First-principles data

According to DFT-PBEsol, B₆MgNb₂ (P6/mmm, no. 191) has a near-Fermi-level density of states (DOS, window half-width ≈ 0.2 eV) of 0.160 states/eV per atom.

At the PBEsol+D3 level, MgCdCu3Al (P63mc) (remark: doubtful: it includes the strain energy of another functional's geometry) shows a ΔHf of -0.17 eV/atom.

At the PET-OMat-S (machine-learned potential) level, Mo₂NbW₅ (P4₂/mmc, no. 131) shows a transverse sound velocity vt of the polycrystalline aggregate of 2.784 km/s and a ΘD (elastic) of 365.5 K.

At the MS-PBEl level, Fe₅Ge₂ (C2/m, no. 12) (FM) shows a net magnetization of 1.79 Bohr magnetons per atom.

According to DFT-r2SCAN, La₃N₂Sn (I4/mmm, no. 139) (at 3 GPa) has a near-Fermi-level density of states (DOS, window half-width ≈ 0.2 eV) of 0.489 states/eV per atom.

At the DFT-HSE06 level, ordered BeHg₀.₅Zn₀.₅S₂ (Cm, no. 8) shows a Be-site bond length averaged over the 4 nearest neighbours of 2.189 Å.

According to DFT-HSE06, Sc2GeS4 (Fd-3m) has an atomic volume of 22.7 Å3/atom.

According to DFT-HSE06, Au₂Pd₆W (C2/m, no. 12) has a near-Fermi-level density of states (DOS, window half-width ≈ 0.2 eV) of 0.531 states/eV per atom.

Experimentally, unstrained InTe (I4/mcm) has a band gap of 0.22 eV (polycrystal, optical absorption). According to BEEF-vdW, tetragonal InTe (I4/mcm) (+2.4% uniaxial strain along [001]) (remark: doubtful: the gap is so narrow that the bands may be crossed or inverted) has a calculated electronic band gap of 0.07 eV.

At the DFT-PBEsol level, Au₂LiP₂Yb (P3̄m1, no. 164) shows a bulk modulus K of 61 GPa.

At the DFT-HSE06 level, C₄Nb₆TaW (P3m1, no. 156) (at 8 GPa) shows a calculated electronic band gap of 0.00 eV.

Experimentally, IrSi (Pnma) has a formation enthalpy of -128.8 kJ/mol (powder, high-temperature direct synthesis calorimetry). According to DFT (LDA), IrSi (iridium monosilicide) (Pmmn, no. 59) (remark: doubtful: it includes the strain energy of another functional's geometry) has a ΔHf of -0.57 eV/atom.